DFT results

B2NP (P3m1) was studied in DFT (LDA), where its V/N equals 10.2 Å³/atom.
Within EAM (force field), CoPt2Ni (Cm) (-1% uniaxial strain along [100]) is found to have a V/N of 12.7 Å³/atom.
Within GFN1-xTB (tight binding), tetragonal SnSi3Ge4 (P-4m2, tetragonal) (ε_[001] = +0.8%, uniaxial) is found to have an elastic strain energy of 0.317 meV/atom and an applied uniaxial stress (σ > 0 for tension) of 0.521 GPa.
Within DFT (PBEsol), orthorhombic RuB2 (ε_[001] = -1%, uniaxial) (remark: without LO-TO splitting) is found to have a highest Γ-point phonon frequency of 823 cm-1.
Within PET-OMAD-S+D3(BJ) (machine-learned potential), tetragonal BaSrHf2O6 (P4/mmm, tetragonal) is found to have a V/N of 13.8 Å³/atom.
Within DFT (r2SCAN), ZrNbCN (P4mm) (-3% uniaxial strain along [001]) is found to have a calculated bandgap of 0.00 eV.
monoclinic HfPtS4 (P2/m, monoclinic) was studied in PBE+D3(BJ), where its a-axis lattice constant equals 5.633 Å, its unit-cell edge length b equals 3.589 Å, its c lattice constant equals 5.862 Å, its calculated density equals 7.035 g/cm³, its mean nearest-neighbour distance equals 2.441 Å and its conventional-cell β equals 92.29 deg.
Within DFT (r2SCAN), hexagonal MnTe (P6_3/mmc, hexagonal) ((0001) in-plane biaxial strain of +1.2%) is found to have a net magnetization of 1.65 μB per atom.
Cr4MnO10 (C2/m) was studied in PBE+U, where its V/N equals 13.3 Å³/atom.
orthorhombic VNbO4 (Cmmm, orthorhombic) (+3.6% equibiaxial strain in (001), other strain components zero) was studied in DFT (PBE), where its net magnetization equals 0.31 μB per atom.
Within DFT (r2SCAN), rhombohedral GaBP2 (R3m, rhombohedral) is found to have a calculated bandgap of 0.71 eV.
Within DFT (PBEsol), monoclinic CdZnAl4O8 (Cm, monoclinic) ([010]–[100] shear strain: +2.25%) is found to have a calculated bandgap of 1.97 eV.
Within DFT (PBE), trigonal ScAlN2 (P3m1, trigonal) (remark: without LO-TO splitting) is found to have a highest Γ-point phonon frequency of 656 cm-1.
Within DFT (PBEsol), orthorhombic MgZn3O4 (Amm2, orthorhombic) is found to have an a-axis lattice constant of 3.264 Å, a unit-cell edge length b of 7.797 Å, a c lattice constant of 7.791 Å, a calculated density of 4.765 g/cm³ and a mean nearest-neighbour distance of 1.944 Å.
orthorhombic GeTaCSn (Pmm2, orthorhombic) was studied in MACE-MPA-0 (machine-learned potential) (remark: doubtful: it relaxed to a cell whose proportions differ from the given one's by over 8%), where its Voigt–Reuss–Hill shear modulus equals 7.33 GPa, its VRH-averaged elastic modulus E equals 21.26 GPa, its polycrystalline Poisson's ratio ν (Hill average) equals 0.450, its longitudinal sound speed in the polycrystalline material equals 3.160 km s⁻¹, its polycrystalline shear wave velocity equals 0.955 km s⁻¹ and its Θ_D (elastic) equals 119.7 K.
tetragonal TlAlH4 (P4/mmm, tetragonal) was studied in DFT (r2SCAN), where its m_e* equals 0.29 m₀.
Within DFT (PBE), monoclinic Zn4S3Te (Cm, monoclinic) (at a pressure of 4 GPa) is found to have a m_e* of 0.16 m₀.
Within SevenNet-l3i5 (machine-learned potential), tetragonal Ba2ZrSnSe6 (P4/mmm, tetragonal) is found to have a ΔE_f of -1.22 eV per atom.
Within HSEsol, monoclinic InAlN2 (Cm, monoclinic) (Cm ordering, 54% unlike pairs) (remark: doubtful: it includes the strain energy of another functional's geometry) is found to have a relative energy vs. P3m1 ordering of -36.05 meV/atom.
rhombohedral AgCrTe2 (R3m, rhombohedral) ((0001) in-plane biaxial strain of +3%) was studied in DFT (LDA), where its maximum local spin moment equals 3.509 μ_B, its elastic strain energy equals 9.437 meV/atom and its average in-plane stress (tensile positive) equals 2.007 GPa.
Within hybrid DFT (HSE06), monoclinic BaSrTi2O6 (Cm, monoclinic) ((001) in-plane biaxial strain of +1%) is found to have a calculated direct gap E_g,dir of 3.935 eV. In experiments on BaSrTi2O6 (alloy, Pm-3m), the smallest direct gap is 3.96 eV (film, optical transmittance).
tetragonal Mn5Co4Pd (P4/mmm, tetragonal) was studied in DFT (PBEsol), where its V/N equals 11.8 Å³/atom.
Sr2HfTiO6 (P4/mmm) (+1% uniaxial strain along [100]) was studied in DFT (PBEsol), where its V/N equals 12.8 Å³/atom.
Within DFT (PBEsol), tetragonal K2MgH4 (I4/mmm, tetragonal) ((001) in-plane biaxial strain of +3.6%) (remark: without LO-TO splitting) is found to have a highest Γ-point phonon frequency of 1063 cm-1.
Within PBE+D4, a 2D sheet of GaTe is found to have a m_e* of 0.28 m₀.
Within DFT (r2SCAN), wurtzite InAs (P6_3mc, hexagonal) ((0001) in-plane biaxial strain of -0.5%) is found to have a calculated bandgap of 0.15 eV. As measured, InAs (wurtzite, P63mc) has a band gap of 0.48 eV (nanostructure, 10 K, polarized photocurrent spectroscopy).
orthorhombic Rb2VPAs (Immm, orthorhombic) was studied in DFT (PBEsol), where its density of states at the Fermi level equals 0.411 states/eV per atom, its spin polarisation of the electronic states near the Fermi level equals 26.59 % and its maximum local spin moment equals 1.751 μ_B.
Within DFT (PBEsol), RuCo2PtAl4 (Cmmm) (-1.5% biaxial strain in the (001) plane) is found to have a V/N of 12.3 Å³/atom.
Within DFT (r2SCAN), orthorhombic CsRbPt3S4 (Cmmm, orthorhombic) is found to have a V/N of 26.5 Å³/atom.
tetragonal ZrO2 ((110) in-plane biaxial strain of +1%) was studied in GW (G0W0 from PBE), where its calculated bandgap equals 5.50 eV. Experimentally, unstrained ZrO2 (tetragonal, P42/nmc) has a band gap of 5.8 eV.
orthorhombic MnFeNi2 (Pmmm, orthorhombic) (constrained to the MnFePt2 lattice) was studied in optB86b-vdW, where its net magnetization equals 0.00 μB per atom.
orthorhombic SrPbTi2O6 (Pmm2, orthorhombic) ([001]–[100] shear strain: +3%) was studied in DFT (PBEsol) (remark: doubtful: two programs disagree under PBEsol), where its directionally averaged hole effective mass (harmonic mean) equals 0.958 m₀.